Computed values

1. chalcopyrite InAgTe2, lattice parameters and atomic positions from r2SCAN+rVV10: HSE06 hybrid DFT theoretical energy gap 1.0 eV [observed: band gap = 0.96 eV]
2. FeV2O4 (Fd-3m): DFT (PBEsol) polycrystalline shear modulus G 45.7 GPa, isotropic modulus of elasticity E 127 GPa, polycrystalline Poisson's ratio ν 0.389, elastic modulus C11 241 GPa, elastic modulus C12 167 GPa, elastic modulus C13 167 GPa
3. InVO4 (Cmcm): BLYP cell volume per atom 15 Å³ per atom [observed: volume = 13.53 Å³/atom (diffraction)]
4. zircon-type VHoO4: HSEsol heat of formation -3.2 eV per atom